First-principles data

At the vdW-DF-cx level, tetragonal BaHgAsF in P4/nmm, #129 shows a volume of 22.4 Å³ per atom.

At the PBE+D3(BJ) level, ScTaO2Te2 in P3m1 shows a volume of 19.0 Å³ per atom.

According to DFT (PBEsol), GeSi2C2Sn in Imm2 has a volume of 15.4 Å³ per atom.

According to DFT (PBEsol), 2H-SiC in P63mc (+1% biaxial strain in the (0001) plane) has a volume of 10.5 Å³ per atom. As measured, unstrained SiC (P63mc) has a volume of 10.34 Å³/atom (diffraction).

According to r2SCAN meta-GGA, L10 FePd in P4/mmm has a volume of 13.7 Å³ per atom.

At the r2SCAN+rVV10 level, monoclinic ordered GeS0.5Se0.5 in Pm, #6 (+1% biaxial strain in the (001) plane) shows a volume of 22.8 Å³ per atom.

At the PET-OMAD-S (machine-learned potential) level, hexagonal RePt9 in P-6m2, #187 shows a volume of 15.0 Å³ per atom.

At the SevenNet-l3i5 (machine-learned potential) level, tetragonal hafnium silicate in P-4m2, #115 shows a volume of 10.3 Å³ per atom. Measurements on HfSiO4 (I41/amd) find a volume of 10.73 Å³/atom (diffraction).

According to RPBE, rhombohedral TiWCB in R3m, #160 has a volume of 10.9 Å³ per atom.

At the DFT (PBEsol) level, Na3SbO3 in I-43m shows a volume of 15.2 Å³ per atom.

According to MACE-MPA-0 (machine-learned potential), B20 manganese monosilicide in P213, #198 has a volume of 11.8 Å³ per atom. In experiments on MnSi (P213), the volume is 11.82 Å³/atom (diffraction).

According to SevenNet-0 (machine-learned potential), tetragonal ordered CeSn0.5Si0.5O4 in I-4m2, #119 (-2% biaxial strain in the (110) plane) has a volume of 14.1 Å³ per atom.

At the r2SCAN meta-GGA level, rhombohedral Al4C2Ge in R3m, #160 shows a volume of 14.3 Å³ per atom.

According to SevenNet-0 (machine-learned potential), VSnS4 in Cmmm has a volume of 21.1 Å³ per atom.

At the PET-OMAD-S (machine-learned potential) level, monoclinic RuRh in C2, #5 (+1% biaxial strain in the (010) plane) shows a volume of 13.5 Å³ per atom.

At the DFT (PBE) level, HfSiC2 in P3m1 shows a volume of 13.3 Å³ per atom.